With DFT (PBEsol), we obtain for a neutral vacant P site (VP) (next to 1 Al, 2 Ga and 1 In) in InGaAlP₃ (space group Cm, no. 8) (biaxial ε∥ = +1.6%, (100) plane in the ordered lattice's basis, cell size 36 atoms, μi at pure-element values) a defect formation energy of 3.23 eV.
With DFT (PBEsol), we obtain for substitutional Au on the Pd site (AuPd) (site 1 of 3) in Ti₅Pd₃Si₈ (space group Pm, no. 6) (1 out of 6) a substitution energy of 1.57 eV.
With PBE+D3, we obtain for the (112̄0) surface of Al₃PAs₂ (space group P3m1, no. 156) (film 9.9 angstroms in thickness) an electron affinity of 4.61 eV.
Calculations on the (010) surface of In₃PSb₂ (space group Imm2, no. 44) (film 13.4 angstroms in thickness) with PBE+D3(BJ) yield an electron affinity of 4.18 eV.
With PBEsol+D3(BJ), we obtain for the (110) surface of chalcopyrite CdGeAs₂ (film 4.2 angstroms in thickness) an electron affinity of 4.32 eV.
Calculations on PbCdF4 (space group R-3m) with DFT (PBE) (remark: doubtful) yield a static permittivity of 17.9.
Calculations on substitutional W on the Hf site (WHf) in HfZrC (space group Pmn2₁, no. 31) (1 out of 8) with r2SCAN+D3(BJ) yield a density of states within about 0.4 eV of the Fermi level of 0.522 states/eV per atom.
With DFT (PBEsol), we obtain for substitutional Ga on the Ge site (GaGe) (site 1 of 6) in Ge₆STe₅ (space group P1, no. 1) (1 out of 12) a substitution energy of -0.10 eV.
With optB86b-vdW, we obtain for B substituting for Si (site 2 of 3) in W2Si3C5 (space group R3m) (1 in 12) a density of states within about 0.4 eV of the Fermi level of 0.262 states/eV per atom.
Calculations on a (001)-oriented slab of ScAg₂ (~14 Å thick, outermost Ag replaced by Au) with DFT (PBE) yield a mean distance to the nearest neighbour of 2.873 Å, a height between the outermost atoms of 11.74 Å and a distance from a replaced site to the nearest atom of the rest of the film of 2.841 Å.
With revPBE+D3, we obtain for CsCl-type CsI (space group Pm3̄m, no. 221) a calculated band gap of 3.87 eV. Experimentally, it has a band gap of 6.14 eV (at 9 K, by three-photon spectroscopy, on a single crystal).
With PET-OMat-S+D3(BJ) (machine-learned potential), we obtain for Hg₂Mg₅ZnS₄Se₄ (space group P1, no. 1) a volume of 24.4 Å³/atom.